Calculated properties

crystal & symmetry & case & method & remark & result & measured \\
\hline
NbHfS4 & No. 164 & using the HfNbSe4 cell parameters & PBEsol+DMFT & - & max. long-lived d moment (PM state) 0.314 μ_B; largest equal-time local magnetic moment of any d shell 1.698 μ_B; effective mass enhancement 1.232 & - \\
Pb2SnSTe2 & No. 12 & - & MACE-MPA-0 (machine-learned potential) & - & V/N 32 Å³ per atom & - \\
CuCo5P & No. 123 & - & SevenNet-l3i5 (machine-learned potential) & - & V/N 11 Å³ per atom & - \\
IrCoAl2 & P4/mmm & - & SCAN & - & magnetic moment 0.1 Bohr magnetons per atom & - \\
C2H6N10O2 & No. 2 & biaxial ε_∥ = +1%, (001) plane & r²SCAN+D4 & - & directionally averaged hole effective mass (harmonic mean) 4.905 mₑ; strain energy 0.308 meV/atom; ⟨σ_∥⟩ (tension positive) 0.543 GPa & - \\
BiLi2LaS4 & No. 10 & - & DFT (r2SCAN) & doubtful & electron effective mass m* 0.42 mₑ & - \\
LiBC (lithium borocarbide) & No. 194 & - & DFT (LDA) & - & electron effective mass m* 0.18 mₑ & - \\
Xe & Im-3m & +2.4% shear strain between [001] and [110] & DFT (LDA) & doubtful & directionally averaged hole effective mass (harmonic mean) 1.018 mₑ & - \\
Sn2CaS3 & No. 139 & - & DFT (PBEsol) & - & second-order elastic constant C44 18.71 GPa; ν_H 0.267; longitudinal wave velocity of the polycrystalline aggregate 4.871 km/s; polycrystalline shear wave velocity 2.745 km/s; θ_D from elastic constants 317.8 K & - \\
AgNb5 & No. 65 & -0.8% uniaxial deformation along [001] & TASK & - & density of states within about 0.2 eV of the Fermi energy 0.856 states/eV per atom & - \\
Cu2In2SSe3 & P1 & - & PET-OMat-S+D3(BJ) (machine-learned potential) & - & VRH shear modulus G 20.73 GPa; aggregate Young's modulus Y (VRH) 56.01 GPa; ν_H 0.351; longitudinal wave velocity of the polycrystalline aggregate 4.034 km/s; polycrystalline shear wave velocity 1.933 km/s; θ_D from elastic constants 226.2 K & - \\
ICl3 (iodine trichloride) & No. 2 & - & HSE06+D3 & - & V/N 33 Å³ per atom & volume 29.24 Å³/atom (123 K, diffraction) \\